DFT results

WN (P63mc), started as wurtzite by DFT (PBEsol) → formation enthalpy -0.22 eV per atom; vs lab value: WN (phase not stated): formation enthalpy -24 kJ/mol
stannite-type CFTSe by DFT (PBEsol) (remark: not the ground state) → formation enthalpy -0.21 eV per atom; vs lab value: formation enthalpy -254 kJ/mol, or -0.329 eV/atom (298.15 K, calorimetry of direct synthesis from the elements)
Ta4Cr3Mn5 (P-6m2) by DFT (PBE) → formation enthalpy -0.17 eV per atom
SnPbS2 (#74) by MACE-MPA-0 (machine-learned potential) → formation enthalpy -0.47 eV per atom
VMoCl4 (#10) by rev-vdW-DF2 → formation enthalpy -0.91 eV per atom
AuGaNI (#160) by DFT-LDA (remark: doubtful: it relaxed to a cell whose proportions differ from the given one's by over 8%) → formation enthalpy -0.02 eV per atom
RuCuAl2 (#65) by DFT (PBE) (remark: doubtful: it includes the strain energy of another functional's geometry) → formation enthalpy -0.23 eV per atom
ordered Ge0.75Si1.25C (#156) by DFT (PBEsol) → formation enthalpy 0.74 eV per atom